[vdW-DF3-opt2] monoclinic W10O29 (P2/m): volume per atom = 13.9 Å^3/atom; vs observed: volume = 13.67 Å³/atom (diffraction)
[HSE06 hybrid DFT] rhombohedral sodium metaborate (NaBO2) (R-3c): volume per atom = 11.0 Å^3/atom; vs observed: volume = 11.08 Å³/atom (diffraction)
[r2SCAN-L] tetragonal Hf2Au (I4/mmm): volume per atom = 20.5 Å^3/atom; vs observed: volume = 20.19 Å³/atom (diffraction)
[RPBE] Ni2MnGa (Fm-3m): volume per atom = 12.6 Å^3/atom
[vdW-DF3-opt2] Heusler Ni2NbGa: volume per atom = 13.2 Å^3/atom
[r2SCANh] monoclinic iron phosphorus trisulfide (FePS3) (C2/m): volume per atom = 20.6 Å^3/atom; vs observed: volume = 19.73 Å³/atom (diffraction)
[optB88-vdW] antifluorite diberyllium boride: volume per atom = 7.9 Å^3/atom; vs observed: volume = 8.49 Å³/atom (diffraction)
[optB86b-vdW] cubic HoRh2 (Fd-3m): volume per atom = 17.3 Å^3/atom; vs observed: volume = 17.06 Å³/atom (diffraction)
[optB86b-vdW] alpha-cobalt (P6_3/mmc): volume per atom = 10.6 Å^3/atom; vs observed: volume = 11.08 Å³/atom (diffraction)
[DFT (PBEsol)] tetragonal neodymium tetraboride (NdB4) (P4/mbm): volume per atom = 10.6 Å^3/atom; vs observed: volume = 10.56 Å³/atom (diffraction)
[DFT (PBE)] orthorhombic praseodymium scandate: volume per atom = 13.4 Å^3/atom; vs observed: volume = 13.01 Å³/atom (298 K, diffraction)
[r2SCAN meta-GGA] red bronze KMo3O9 (C2/m): volume per atom = 13.8 Å^3/atom; vs observed: volume = 13.59 Å³/atom (diffraction)